Task: estimate the PBE+U result for the (001) surface of ZrTiO4 (space group P21) (10.3 Å film).
Answer: surface energy per unit area 2.17 J m⁻²

Task: estimate the r2SCAN meta-GGA result for substitutional Si on the P site (Si_P) in cristobalite-type boron phosphate (space group #82) (1 out of 5).
Answer: net spin magnetization integrated over the cell 1 μ_B and largest atomic spin magnetic moment 0.182 μ_B

Task: estimate the rev-vdW-DF2 result for a sheet of 2H-WTe2 (space group P63/mmc) (3 layers).
Answer: average nearest-neighbor distance ⟨dNN⟩ 2.742 Å, height difference Δz between the highest and lowest atoms 17.79 Å and mean layer spacing 7.073 Å

Q: What does MACE-MPA-0 (machine-learned potential) give for the (1 1 0) surface plane of cobalt monogermanide (space group #221) (12.2 Å thick film)?
A: The surface energy per unit area is 0.52 J m⁻².

Q: What does PBEsol+D3(BJ) give for the (11-20) surface of Al2AsSb (space group R3m) (10.5 Å film)?
A: The E_vac − E_VBM is 5.02 eV.

Q: What does DFT (PBE) give for ScCuSi (space group #157)?
A: The average DOS within approximately ±0.4 eV of the Fermi level is 0.245 states/eV per atom.

Q: What does DFT-LDA give for substitutional Sb on the Se site (Sb_Se) (site 2 of 3) in W2SSe3 (space group #156) (1 out of 12)?
A: The ΔE_sub is 2.12 eV.

Q: What does HSE06@PBE give for a 2D sheet of InGaS2?
A: The calculated E_gap is 2.79 eV.

Task: estimate the DFT (PBEsol) result for Ta2NbN3 (space group Cm).
Answer: average DOS within approximately ±0.4 eV of the Fermi level 0.082 states/eV per atom

When NiSi (Pnma) is measured, the volume is 12.15 Å³/atom (diffraction).
Q: What does PET-OMat-S (machine-learned potential) give for nickel monosilicide (space group #59)?
A: The atomic volume is 11.6 Å3/atom.

Q: What does DFT (PBEsol) give for Na2MnCl4 (space group #55)?
A: The largest atomic spin magnetic moment is 4.325 μ_B.

Q: What does HSE06 hybrid DFT give for the (1 1 1) surface plane of Sr2FeH6 (space group #225) (12.9 Å thick film) (remark: doubtful)?
A: The EA is 1.01 eV.

Experiment gives Co (Fm-3m) a mean surface energy of 2.282 J/m² (high temperature, near melting point).
Q: What does DFT (PBE) give for the (1 1 0) surface plane of cobalt (space group #225) (7.4 Å thick film) (remark: doubtful: it includes the strain energy of another functional's geometry)?
A: The surface energy per unit area is 2.46 J m⁻².

Q: What does AM05 give for substitutional Si on the N site (Si_N) in InBNSb (space group #156) ((0001) biaxial strain ε∥ = -1.2% (ordered-cell indexing), 25% Si)?
A: The average DOS within approximately ±0.4 eV of the Fermi level is 0.177 states/eV per atom.

Task: estimate the DFT (PBEsol) result for In6PNAs2Sb2 (space group #8).
Answer: formation energy -0.02 eV atom⁻¹

Q: What does PET-OMAD-S (machine-learned potential) give for a neutral Ru-site vacancy (V_Ru) (next to 8 Al, 3 Cu and 3 Ru) in RuCuAl2 (space group #38) (24-site supercell, all Δμ = 0 relative to the elemental phases)?
A: The E_f is 1.81 eV.

Q: What does CHGNet 0.3.0+D3(BJ) (machine-learned potential) give for the (100) surface of LuTiO3Cl (space group C2/m) (4.8 Å film)?
A: The surface energy per unit area is 0.88 J m⁻².

Q: What does PBE+D3(BJ) give for Cl substituting for S in HfSTe (space group P3m1) (1 in 9)?
A: The average DOS within approximately ±0.4 eV of the Fermi level is 0.265 states/eV per atom.

Q: What does DFT (PBEsol) give for the (11-20) surface of Ba2CaF6 (space group P-3m1) (6.3 Å film)?
A: The surface energy per unit area is 0.43 J m⁻².

Task: estimate the PW91 result for Ga2NAs (space group P3m1).
Answer: average DOS within approximately ±0.2 eV of the Fermi level 0.136 states/eV per atom

Task: estimate the WC result for SrLiFeO3 (space group #10).
Answer: average DOS within approximately ±0.4 eV of the Fermi level 0.210 states/eV per atom, spin polarisation in the vicinity of the Fermi level -98.27 % and largest atomic spin magnetic moment 2.540 μ_B

Q: What does r2SCAN meta-GGA give for the (010) surface of GeSc2SeTe3 (space group Imm2) (8.7 Å film)?
A: The EA is 4.10 eV.

Q: What does rev-vdW-DF2 give for a 2D sheet of CoC2N2S2 (space group #12) (2 monolayers)?
A: The cleavage energy is 0.27 J m⁻².

Q: What does LAK give for neutral antisite Si on the Sn sublattice (Si_Sn) in GeSi3C3Sn (space group #156) (32 atoms per supercell)?
A: The average DOS within approximately ±0.4 eV of the Fermi level is 0.114 states/eV per atom.